First-principles data

GW (G₀W₀@LDA) gives zinc-blende aluminum arsenide (F4̄3m) (+1.5% equibiaxial strain in (110), other strain components zero) a calculated band gap of 1.83 eV. As measured, unstrained AlAs (zinc blende, F-43m) has a band gap of 2.2 eV (300 K).
RPBE gives AgTa₂ (P3̄m1) a calculated band gap of 0.00 eV.
HSE06@PBE predicts that zinc silicon nitride (ZnSiN₂) (R3m) (-0.75% biaxial strain parallel to (0001)) has a calculated band gap of 2.23 eV.
HSE03 gives Al₂AsSb (P4̄m2) (+2% biaxial strain parallel to (001)) a calculated band gap of 1.13 eV.
PBE0@PBE gives diamond (carbon) (under uniaxial strain of +0.8% in the [001] direction) a calculated band gap of 5.78 eV. Measurements on unstrained C (diamond, Fd-3m) find a band gap of 5.48 eV (0 K).
TPSS gives AlInSc₂N₄ (R3m) a calculated band gap of 1.02 eV.
PBE+U predicts that delafossite CuLaO₂ has a calculated band gap of 3.03 eV.
WC gives ZnNaN (F4̄3m) a calculated band gap of 0.00 eV.
HSE06@PBE gives cubic gallium phosphide (with the lattice vectors of AlP) a calculated band gap of 2.27 eV. Experiment gives GaP (F-43m) a band gap of 2.24 eV (p-type).
PBEsol gives PtZn (P6̄m2) a calculated band gap of 0.00 eV.
PBE0@PBE gives magnesium thioaluminate (MgAl₂S₄) (Fd3̄m) a calculated band gap of 4.19 eV. Experiment gives MgAl2S4 (Pnma) a band gap of 4.33 eV (single crystal, 13 K, optical absorption).
GW (G₀W₀@PBE) predicts that zincite (zinc oxide) (+2% biaxial strain parallel to (0001)) has a calculated band gap of 1.85 eV. Experiment gives unstrained ZnO (P63mc) a band gap of 3.37 eV (powder, 10 K, photoluminescence).
PBE predicts that SnAuPdSb (P3m1) has a calculated band gap of 0.00 eV.
HSE03 gives boron nitride (BN) (F4̄3m) (under uniaxial strain of -1.2% in the [110] direction) a calculated band gap of 5.44 eV. Experimentally, unstrained BN (cubic, F-43m) has a band gap of 6.0 eV.
revTPSS gives ZnMgO₂ (R3m) a calculated band gap of 1.63 eV. Experimentally, ZnMgO2 (alloy, P63mc) has a band gap of 4.5 eV (film).
GW (G₀W₀@PBE) gives rock-salt calcium sulfide a calculated band gap of 4.08 eV. In the lab, it shows a band gap of 4.4 eV (indirect).
GW (G₀W₀@LDA) gives rock-salt NaBr (Fm-3m) (+2% biaxial strain in the (111) plane) a calculated band gap of 6.44 eV. As measured, unstrained NaBr (Fm-3m) has a band gap of 7.1 eV.
GW (G₀W₀@LDA) predicts that zinc-blende beryllium sulfide ([110] axis strained by +1%, remaining dimensions unchanged) has a calculated band gap of 4.59 eV. As measured, unstrained BeS (F-43m) has a band gap of 5.5 eV.
RPBE+D3 predicts that BeTe (F-43m) (-2% uniaxial strain along [111]) has a calculated band gap of 2.91 eV. In the lab, unstrained BeTe (zincblende, F-43m) shows a band gap of 2.7 eV.
r2SCAN gives Mg₂SrSi₂ (P3̄m1) a calculated band gap of 0.00 eV.
WC gives beryllium carbide (Be₂C) (Fm3̄m) (-0.8% biaxial strain parallel to (001)) a calculated band gap of 1.06 eV.
PBEsol predicts that ZnMgSe₂ (P3m1) (-0.5% biaxial strain parallel to (0001)) has a calculated band gap of 1.59 eV.
r2SCAN gives CdBaO₂ (P4/mmm) a calculated band gap of 0.00 eV.
GW (G₀W₀@PBEsol) predicts that NiHfGe (F4̄3m) (-1.2% biaxial strain parallel to (001)) has a calculated band gap of 1.08 eV.